crystal; symmetry; case; lab value; functional; remark; result
NiClI; -; sheet; -; WC; -; maximum local spin moment 1.319 μB
HgSbSeS2; -; sheet; -; HSE06@PBE; -; E_vac − E_CBM 4.52 eV
Li2VSiO5; P4/nmm; -; -; PBE+U; -; formation energy per atom -2.77 eV/atom
ordered In0.1Ga0.1Al0.8As; No. 8; (100) plane strained biaxially by +1%; -; HSE06@PBE; -; computed electronic band gap 1.79 eV
GaInO3; No. 155; -; GaInO3 (β-Ga2O3 type, C2/m): band gap 3.3 eV (approximate); PBEsol; -; computed electronic band gap 1.59 eV
CdZn5STe5; No. 156; -; -; r²SCAN+D3(BJ); -; hole effective mass (harmonic mean over directions) 0.346 m₀
MoS2; -; 2D form, uniaxial ε = +1.5% along the shortest lattice translation; -; PET-OMAD-S (machine-learned potential); without LO-TO splitting; ω_max(Γ) 459 cm^-1
ordered InCl0.5Br0.5; -; 2D form, strained +3% along both in-plane axes; -; PBE; -; "hole effective mass (harmonic mean over directions) 0.444 m₀; strain energy 3.500 meV per atom; mean in-plane stress (σxx + σyy)/2 (negative in compression) 0.515 N/m"
YAl2Si2; No. 164; 2 GPa; YAl2Si2 (P-3m1) at ambient pressure: volume 20.06 Å³/atom (diffraction); PBEsol; -; volume 19.2 Å³/atom
Hf3Ti4N7; No. 71; -; -; r2SCAN; -; volume 10.5 Å³/atom
Zn2Cr3SbO8; No. 12; -; -; r2SCAN; -; magnetic moment 0.21 Bohr magnetons per atom
PdRu3SiGe3; No. 6; -; -; PBE; doubtful: it includes the strain energy of another functional's geometry; formation energy per atom -0.34 eV/atom
TaO2Cl; No. 123; -; -; PBEsol; -; volume 18.2 Å³/atom
Ti3W2Al11; No. 99; -2.4% axial strain in the [110] direction; -; LDA; -; DOS near EF (about ±0.4 eV) 0.399 states/eV per atom
ordered Mg2Sn0.5Si0.5O4; No. 216; -; -; PBEsol; -; "G_Hill 81.35 GPa; Hill Young's modulus EH 208.7 GPa; elastic constant C11 245.0 GPa; elastic constant C12 117.8 GPa; elastic constant C44 95.94 GPa"
Pb3HfSn2O9; No. 65; at the lattice parameters of Pb3HfTi2O9; -; PBEsol; doubtful; hole effective mass (harmonic mean over directions) 0.509 m₀